DFT results

Task: estimate the PET-OMat-S (machine-learned potential) result for Al4P3As in Cm.
Answer: Debye temperature from elastic wave velocities 487.1 K

Q: What does GGA-PBE give for Li4AgCl5 in R-3m (uniaxially strained by +2% along [11-20])?
A: The me* is 0.71 m₀.

Q: What does PET-MAD-S 1.6 (machine-learned potential) give for InAl2 in P-3m1?
A: The ΔHf is 0.15 eV/atom.

In the lab, NaPt3B (P6/mmm) shows a volume of 14.67 Å³/atom (diffraction).
Task: estimate the SevenNet-0 (machine-learned potential) result for NaPt3B in P6/mmm.
Answer: mean atomic volume 15.2 Å³/atom

Q: What does GGA-PBEsol give for YScGa2O6 in P-3m1 (-1.5% biaxial strain in the (10-10) plane)?
A: The me* is 0.36 m₀.

Experimentally, RbO4I (I41/a) at ambient pressure has a density of 3.92 g/cm³.
Q: What does GGA-PBE give for RbO4I in F-43m (pressure: 3 GPa)?
A: The a is 8.056 Å, the theoretical density is 3.511 g cm⁻³, the min. Rb–1NN distance is 3.327 Å, the distance from Rb to its farthest first-shell neighbor is 3.327 Å and the ΔV/V is -16.28 %.

Task: estimate the GGA-PBE result for an atomically thin sheet of WS2 (biaxial in-plane strain ε = -0.5%).
Answer: me* 0.31 m₀

Task: estimate the r²SCAN result for Ga2NP in P3m1.
Answer: ΔHf -0.29 eV/atom